## PdSi2 [Pnnm, orthorhombic]
DFT-LDA results
remark: doubtful: it includes the strain energy of another functional's geometry
energy relative to the C2/m structure: -48.29 meV/atom

## Pd4Cu3Ga [Cmmm, orthorhombic], Cmmm ordered phase, 42% dissimilar pairs
PET-MAD-S 1.6 (machine-learned potential) results
formation energy: -0.3 eV per atom

## Pb3SnSe4 [Cmmm]
SCAN results
volume: 29 Å³ per atom

## NiPtO4 [P-3m1, trigonal], -1% strain applied along the [0001] axis
SCAN0 results
calculated smallest direct gap: 2.522 eV

## FeCo5Li2 [I4/mmm, tetragonal], -1.6% strain applied along the [100] axis
DFT (PBEsol) results
calculated band gap: 0.0 eV

## PuSb [Fm-3m]
DFT (r2SCAN) results
magnetic moment: 2.5 μB per atom
measured: saturation moment per atom = 0.34 μB (single crystal, 5 K, SQUID magnetization)

## Zr5Ga6 [Cmmm, orthorhombic]
PET-MAD-S 1.6 (machine-learned potential) results
formation energy: -0.7 eV per atom

## C14H16Cu2N8S4 [P-1, triclinic], at 0.5 GPa
CHGNet 0.3.0+D3(BJ) (machine-learned potential) results
volume: 9 Å³ per atom
measured: C14H16Cu2N8S4 (P-1) at ambient pressure: volume = 11.05 Å³/atom (100 K, diffraction)

## MgTaCu4 [F-43m, cubic], (001) in-plane biaxial strain of +1.5%, no out-of-plane cell relaxation
optB88-vdW results
calculated band gap: 0.0 eV

## La2Rh2PdSi3 [Amm2, orthorhombic]
PET-MAD-S 1.6 (machine-learned potential) results
remark: without LO-TO splitting
highest zone-center phonon: 337 cm⁻¹

## Au8Ag [I4/mmm, tetragonal], -0.5% strain applied along the [110] axis
DFT (r2SCAN) results
calculated band gap: 0.0 eV

## SrTaO3 [I4/mcm, tetragonal], +0.5% strain applied along the [110] axis
DFT (r2SCAN) results
mean transverse strain: -0.092 %

## BaSrNi2Zn2Ge4 [C222, orthorhombic], at 4 GPa
DFT (r2SCAN) results
longest distance from Sr to its first shell of neighbours: 3.331 Å
change in volume: -4.923 %

## Sc2InGaO6 [R3, rhombohedral]
DFT (PBEsol) results
remark: doubtful
hole mass (harmonic mean over directions): 2.226 m_e

## Ti4InN2S [P-6m2], +2.4% biaxial strain in the (11-20) plane, other dimensions held
MVS results
density of states within about 0.2 eV of the Fermi level: 0.548 states/eV per atom

## TiTa2Mo5 [I4/mmm, tetragonal]
EAM (force field) results
shear modulus (Hill average): 96.29 GPa
Young's modulus (Hill average): 252.6 GPa
elastic constant C11: 343.8 GPa
elastic constant C12: 164.6 GPa
elastic constant C13: 166.5 GPa
elastic constant C33: 328.5 GPa